Simulation summary

CaCu3O4 (Pm-3n, cubic) was studied in PBE, where its average volume per atom equals 11 Å³ per atom.
Hg3AsSe4Br (P63mc) was studied in HSEsol, where its average volume per atom equals 27 Å³ per atom.
Within r2SCAN, antiperovskite Mn3AgN (Pm-3m, cubic) is found to have a decomposition energy (negative if stable) of -15 meV atom⁻¹ and a total density of states (TDOS) at EF of 0.25 per eV per atom.
CuMnGaSe3 (Cm, monoclinic) was studied in r2SCAN, where its largest local moment equals 4.23 μB, its saturation magnetisation μ_0M_s equals 0.00 T and its min(E_non-FM) − EFM equals -49 meV per magnetic atom.
Within HSE06, Bi2TeSe2 (P3m1, trigonal) is found to have a theoretical energy band gap of 0.9 eV. When Bi2TeSe2 (alloy, R-3m) is measured, the band gap is 0.25 eV (ARPES at 10-80 K).
Within r2SCAN, Mo2RuH2 (P3m1, trigonal) is found to have a ρ of 10.11 g/cm^3, a decomposition energy (negative if stable) of 15 meV atom⁻¹, a cohesive energy of 4.44 eV per atom and a total density of states (TDOS) at EF of 0.45 per eV per atom.
MnAl2O4 spinel (Fd-3m) was studied in r2SCAN+U, where its compression modulus equals 199 GPa. Experiment gives it a bulk modulus of 200 GPa (single crystal, Brillouin scattering).
Within r2SCAN, ScFe6Ga6 (Immm, orthorhombic) is found to have a ρ of 7.29 g/cm^3, a cohesive energy of 3.97 eV per atom and a total density of states (TDOS) at EF of 0.376 per eV per atom.
Within LDA against the same mixture, SrCuBi (P63/mmc) (compare: mixture) is found to have a formation energy with respect to competing phases (LDA) of 38 meV atom⁻¹.
magnesite (MgCO3) (R-3c) was studied in r2SCAN, where its r2SCAN electronic dielectric constant equals 2.66.
Within HSE06, CrNbF6 (P-1, triclinic) is found to have a theoretical energy band gap of 1.8 eV.
Eu2Rh3IrAs4 (P-4m2, tetragonal) was studied in r2SCAN, where its shear modulus equals 27 GPa and its modulus of elasticity in tension equals 74 GPa.
Ce3Ta2N6 (I4/mmm, tetragonal) was studied in r2SCAN, where its ρ equals 8.93 g/cm^3, its decomposition energy (negative if stable) equals -40 meV atom⁻¹, its cohesive energy equals 6.77 eV per atom and its total density of states (TDOS) at EF equals 0.49 per eV per atom.
Within r2SCAN, Na2NiAs2 (Cmcm, orthorhombic) is found to have a ρ of 3.83 g/cm^3, a decomposition energy (negative if stable) of 6 meV atom⁻¹ and a cohesive energy of 2.97 eV per atom.
Within r2SCAN+U, Ba3MnNbO7 (I4mm, tetragonal) is found to have an average volume per atom of 15 Å³ per atom.
GdFe6Sn6 (P6/mmm) was studied in r2SCAN, where its ρ equals 8.68 g/cm^3, its decomposition energy (negative if stable) equals 72 meV atom⁻¹, its cohesive energy equals 4.04 eV per atom and its total density of states (TDOS) at EF equals 0.40 per eV per atom.
Within r2SCAN, Mn2OsO6 (C2, monoclinic) is found to have an average volume per atom of 10 Å³ per atom.
TiTeI (P21/m, monoclinic) was studied in r2SCAN+rVV10 (remark: the magnetic order is undecided), where its min(E_non-FM) − EFM equals 3.8 meV per magnetic atom.
NiZr2S4 (C2/m) was studied in r2SCAN, where its largest local moment equals 0.80 μB, its saturation magnetisation μ_0M_s equals 0.00 T, its spin polarization ratio at the Fermi energy (absolute value) equals 0.0 % and its min(E_non-FM) − EFM equals -22 meV per magnetic atom.
mercury difluoride (HgF2) (P-62m, hexagonal) was studied in PBE, where its net magnetization equals 0.0 μ_B/atom.
KNiH3 (Pm-3m, cubic) was studied in PBE, where its enthalpy of formation equals 0.0 eV per atom.
Within r2SCAN, Nb5MoN3 (Cm, monoclinic) is found to have an enthalpy of formation of -0.9 eV per atom.
SrCa2Bi2 (P-3m1) was studied in r2SCANh, where its enthalpy of formation equals -1.1 eV per atom.
Within HSE06, CaBeB2C (Pnma, orthorhombic) is found to have a theoretical smallest valence-to-conduction band separation at the same k-point of 1.02 eV.